Calculated properties

formula; space group; system; functional; remark; result; experimental value
tetragonal ordered CdSe0.8S0.2; I-4, tetragonal; temperature: 300; DFT-PBEsol; -; "maximum directional κ_lat at room temperature from the phonon BTE with PBEsol force constants 7.57 W/m-K; directionally averaged isotopically pure lattice thermal conductivity κ_lat at room temperature from the Boltzmann transport equation with the PBEsol functional 7.45 W/m-K; four-phonon scattering fraction for heat-carrying phonons at room temperature (BTE, PBEsol) 42.5 %; phonon mean free path at 50% cumulative lattice thermal conductivity at room temperature (BTE, PBEsol) 278.5 nm; a-axis lattice thermal conductivity at room temperature (BTE, PBEsol) 7.57 W/m-K; PBEsol phonon thermal conductivity in the b direction at room temperature from Boltzmann transport theory 7.57 W/m-K"; -
rhombohedral BiLuO3; R3c, rhombohedral; -; PBEsol, with HSE06's band energies; not converged; "τ_m (electrons) 12 fs; μ_n from full matrix elements, maximum over axes 21 cm²/Vs; ab-plane electron mobility μ_e for tetragonal, trigonal or hexagonal symmetry 21 cm²/Vs; mobility of electrons parallel to the crystallographic c axis 21 cm²/Vs"; -
AgCuZnSiTe4; I-4; -; an optimally tuned hybrid (PBE-based); -; "tuned fraction of short-range exact exchange 31.2 %; ⟨r²⟩ − ⟨r⟩² of the Wannier function used for tuning 3.18 Å²"; -
orthorhombic Cd11Na3; Immm, orthorhombic; (0 0 1) face; r²SCAN+rVV10; -; electron work function 3.44 eV; -
CuAs3; Pmmn; -; DFT-r2SCAN; -; formation enthalpy -0.01 eV/atom; -
orthorhombic In2CoLa5; Pbam, orthorhombic; -; DFT-r2SCAN; -; mean atomic volume 31.6 A^3/atom; -
zircon-type praseodymium orthovanadate; -; -; first-order quasi-harmonic phonons in HSE06 (with r²SCAN's k-mesh correction); -; "vibrationally corrected HSE06 volume V at room temperature 14.88 A^3/atom; absolute ratio of negative- to positive-Grüneisen mode contributions to thermal expansion at room temperature (HSE06) 17 %"; -
tetragonal strontium selenate; I4_1/a, tetragonal; (0 0 1) face; r²SCAN+rVV10; -; valence band maximum below the vacuum level 7.52 eV; -
orthorhombic TcTiB2; Pnma, orthorhombic; -; DFT-r2SCAN; -; net spin moment 0.00 μB/atom; -
CdSn2As2; R-3m; -; r²SCAN+rVV10, from the optical spectrum; -; intraband plasma frequency 5.07 eV; -
tetragonal GaZn2AgSe4; I-42m, tetragonal; temperature: 300, mass of: Ag, mass: 63.5; Boltzmann equation in r²SCAN, with Ag's mass set to 63.5; -; "orientation-averaged phonon thermal conductivity at room temperature from the Boltzmann transport equation using r²SCAN and a modified mass for one element 3.94 W/m-K; phonon thermal conductivity κ_ph in the highest-κ direction at room temperature, from the Boltzmann equation with r2SCAN and a modified mass for one element 3.99 W/m-K; smallest principal component of the lattice thermal conductivity tensor at room temperature from the Boltzmann transport equation with r²SCAN and a modified mass for one element 3.84 W/m-K; κ_L,max/κ_L,min at room temperature (r²SCAN, BTE, mass of one element modified) 1.04; isotopically pure average lattice thermal conductivity at room temperature (r2SCAN, BTE, one element's mass changed) 3.98 W/m-K; r²SCAN BTE mode-averaged phonon linewidth normalized by frequency at room temperature with mass substitution on one element 1.90 %"; -
orthorhombic CuLaBaS3; Pnma, orthorhombic; -; strained cells' levels (r²SCAN, without spin-orbit coupling); -; CBM deformation potential E_def 2.3 eV; -
tetragonal ZnPd5Se; P4/mmm, tetragonal; -; DFT-r2SCAN; -; "shear modulus G 52 GPa; Young's modulus (Y) 140 GPa"; -
cubic Sr4SiP4; P-43n, cubic; temperature: 300, mass of: Sr, mass: 137.3; Boltzmann equation in r²SCAN+rVV10, with Sr's mass set to 137.3; -; "orientation-averaged phonon thermal conductivity at room temperature from the Boltzmann transport equation using r²SCAN and a modified mass for one element 4.43 W/m-K; phonon thermal conductivity κ_ph in the highest-κ direction at room temperature, from the Boltzmann equation with r2SCAN and a modified mass for one element 4.43 W/m-K; smallest principal component of the lattice thermal conductivity tensor at room temperature from the Boltzmann transport equation with r²SCAN and a modified mass for one element 4.43 W/m-K; κ_L,max/κ_L,min at room temperature (r²SCAN, BTE, mass of one element modified) 1.00; isotopically pure average lattice thermal conductivity at room temperature (r2SCAN, BTE, one element's mass changed) 4.44 W/m-K; r²SCAN BTE mode-averaged phonon linewidth normalized by frequency at room temperature with mass substitution on one element 2.11 %"; -
monoclinic silver orthovanadate; C2/c, monoclinic; -; DFT-r2SCAN; -; net spin moment 0.00 μB/atom; -
Y3Au4Ga7; Immm; (112) surface; DFT-r2SCAN; -; specific surface energy 1.04 J m-2; -
tetragonal Ni9Mn7; I4/mmm, tetragonal; (1 1 1) face; DFT-r2SCAN; -; specific surface energy 2.17 J m-2; -
monoclinic Fe2P3O10; P2_1/m, monoclinic; -; r²SCAN+U; -; "ρ 3.47 g cm⁻³; formation energy with respect to competing phases 8 meV/atom"; -
Ag3Hg; P63/mmc; -; DFT-r2SCAN; -; "r2SCAN plasma frequency 7.75 eV; electrical resistivity of a square nanowire 8 nm wide at room temperature (r2SCAN) 16.9 micro-ohm cm; phonon-limited resistivity at 77 K from the Ziman formula (r2SCAN) 1.16 micro-ohm cm; Drude mean free time of electrons at room temperature from the r2SCAN functional 15.3 fs; phonon-limited temperature coefficient of resistivity α (r2SCAN, 300 K) 0.341 % per K; resistivity anisotropy ρ_max/ρ_min (r2SCAN) 1.29"; -
tetragonal CdCu2Cl4; P-42m, tetragonal; -; DFT-HSE06; -; calculated E_g 2.52 eV; -
tetragonal ordered BeTe0.6Se0.4; I-4m2, tetragonal; -; r²SCAN+rVV10; -; net spin moment 0.00 μB/atom; -
cubic ordered In0.75Al0.25P; P-43m, cubic; -; DFT-HSE06; -; calculated E_g 2.01 eV; In0.75Al0.25P (alloy, P63mc): band gap = 2.05 eV (nanostructure, 300 K, cathodoluminescence)
orthorhombic InNi4Sb; Cmcm, orthorhombic; -; DFT-r2SCAN; -; "ρ 9.30 g cm⁻³; formation energy with respect to competing phases 27 meV/atom; atomisation energy per atom 4.07 eV/atom; D(E_F) 0.55 per eV per atom"; -
tetragonal ordered AlSb0.5P0.5; I-42d, tetragonal; -; DFT-HSE06; -; "aa component of the lattice thermal conductivity tensor at room temperature (phonon Boltzmann equation, DFT-HSE06) 32.76 W/m-K; b-axis lattice thermal conductivity at room temperature (HSE06, phonon BTE) 32.76 W/m-K; HSE06 κ_ph(300 K) along the crystallographic c axis from the Peierls–Boltzmann equation 30.35 W/m-K; MFP below which phonons contribute 50% of κ_lat at room temperature (HSE06, BTE) 580.0 nm; mean phonon thermal conductivity κ_ph at room temperature for isotopically pure material (Boltzmann transport, HSE06) 32.34 W/m-K; Γ_4ph/Γ_total of heat-carrying modes (300 K, BTE, HSE06) 7.1 %"; -
orthorhombic Al5Ru6Ta; Cmmm, orthorhombic; -; r²SCAN, from the optical spectrum; -; intraband plasma frequency 4.75 eV; -
Ga2O3; Pbcn; -; DFT-r2SCAN; -; "r2SCAN phonon thermal conductivity in the a direction at room temperature from Boltzmann transport theory 9.44 W/m-K; b-axis lattice thermal conductivity at room temperature from the Boltzmann transport equation with r2SCAN 10.11 W/m-K; c-axis lattice thermal conductivity at room temperature from the Boltzmann transport equation with r2SCAN 8.93 W/m-K; MFP below which phonons contribute 50% of κ_lat at room temperature (r²SCAN, BTE) 36.6 nm; average lattice thermal conductivity κ_L at room temperature without isotope scattering (Boltzmann transport equation, r2SCAN) 9.57 W/m-K; four-phonon (4ph) share of scattering among the phonons responsible for heat transport at room temperature from the Peierls–Boltzmann equation in r2SCAN 4.0 %"; Ga2O3 (β, C2/m): thermal conductivity = 21 W/(m K)
monoclinic ZnMg2Te3; Cc, monoclinic; temperature: 300; Boltzmann equation in PET-MAD, on a structure that the potential relaxed and DFT didn't; -; "relative contribution of four-phonon processes to the scattering of heat-carrying modes at room temperature, from the Boltzmann transport equation with a machine-learned potential 19.0 %; phonon mean free path at 50% cumulative lattice thermal conductivity at room temperature (BTE, machine-learning potential) 208.1 nm; phonon thermal conductivity along a at room temperature from the BTE with MLIP force constants 11.28 W/m-K; lattice thermal conductivity along the b axis at room temperature from the Boltzmann transport equation with a machine-learning potential 9.10 W/m-K; c-axis κ_lat at room temperature from Boltzmann transport with a machine-learned force field 11.69 W/m-K"; -
Ba3CrSe5; P63/mcm; -; r²SCAN, from the optical spectrum; -; intraband plasma frequency 2.61 eV; -
monoclinic WMg3O6; P2_1/c, monoclinic; -; DFT-HSE06; -; calculated E_g 4.65 eV; -
CdBe4Te5; I-4m2; -; Boltzmann equation in r²SCAN; -; "ratio of maximum to minimum directional lattice thermal conductivity at room temperature from the Boltzmann transport equation with the r2SCAN functional 2.61; smallest principal value of the lattice thermal conductivity tensor at room temperature from the Boltzmann transport equation with r²SCAN 5.32 W/m-K; mean fractional phonon linewidth ⟨Γ/ω⟩ at room temperature from r²SCAN 0.7 %; lattice thermal conductivity (κ_xx + κ_yy + κ_zz)/3 at room temperature (r2SCAN, BTE) 11.03 W/m-K"; -
triclinic Mo2GaLiO8; P-1, triclinic; -; DFT-r2SCAN; -; "ρ 4.21 g cm⁻³; formation energy with respect to competing phases -5 meV/atom; atomisation energy per atom 5.36 eV/atom"; Mo2GaLiO8 (phase not stated): density = 4.13 g/cm³ (single crystal)
monoclinic AgCsCl4; C2/c, monoclinic; -; DFT-HSE06; -; calculated E_g 2.13 eV; -